1. half-Heusler HoNiSb, r2SCAN-optimized structure: TASK (remark: 4f levels left out) theoretical direct band gap 1.43 eV
2. orthorhombic lanthanum orthoferrite: HSEsol theoretical direct band gap 3.54 eV
3. NaAsS₂ (space group P2₁/c, #14), r2SCAN-optimized structure: DFT-HSE06 theoretical direct band gap 2.02 eV; vs measured: band gap = 2.23 eV
4. antifluorite dirubidium oxide (space group Fm3̄m, #225): DFT-r2SCAN theoretical direct band gap 2.47 eV
5. Ba2YbTaO6 (space group Fm-3m): r2SCAN0 theoretical direct band gap 6.18 eV
6. half-Heusler DyNiSb, r2SCAN-optimized structure: CAM-B3LYP (remark: 4f levels left out) theoretical direct band gap 3.59 eV
7. silver pyrovanadate (Ag₄V₂O₇) (space group Pbca, #61): revPBE (remark: it relaxed far from the starting structure) theoretical direct band gap 1.88 eV
8. Na₃Sn₂ClF₆ (space group R3̄c, #167), r2SCAN-optimized structure: G0W0@r2SCAN theoretical direct band gap 5.98 eV
9. RbSb (space group P2₁2₁2₁, #19): optB88-vdW theoretical direct band gap 0.58 eV; vs measured: band gap = 0.88 eV
10. galena (PbS) (space group Fm-3m), on the r2SCAN+rVV10 structure: DFT-HSE06 theoretical direct band gap 0.80 eV; vs measured: smallest direct gap = 0.41 eV (rocksalt, 300 K, direct)
11. gamma-caesium lead iodide (space group Pnma, #62), structure relaxed with r2SCAN+rVV10: DFT-HSE06 theoretical direct band gap 2.31 eV
12. monoclinic magnesium tungsten oxide: DFT-r2SCAN theoretical direct band gap 3.88 eV; vs measured: band gap = 4.06 eV (wolframite, monoclinic)
13. CsCdAuS₂ (space group Cmme, #67), structure relaxed with r2SCAN+rVV10: QSGW with the vertex theoretical direct band gap 4.27 eV
14. zircon dysprosium orthovanadate, r2SCAN-optimized structure: r2SCAN0 (remark: 4f levels left out) theoretical direct band gap 5.54 eV; vs measured: band gap = 3.65 eV (powder, diffuse reflectance)
15. Hg₃AsS₄Br (space group P6₃mc, #186), r2SCAN-optimized structure: QSGW theoretical direct band gap 3.31 eV
16. zinc(II) oxide (ZnO), r2SCAN-optimized structure: PBE0 theoretical direct band gap 3.21 eV; vs measured: band gap = 3.3 eV (298 K)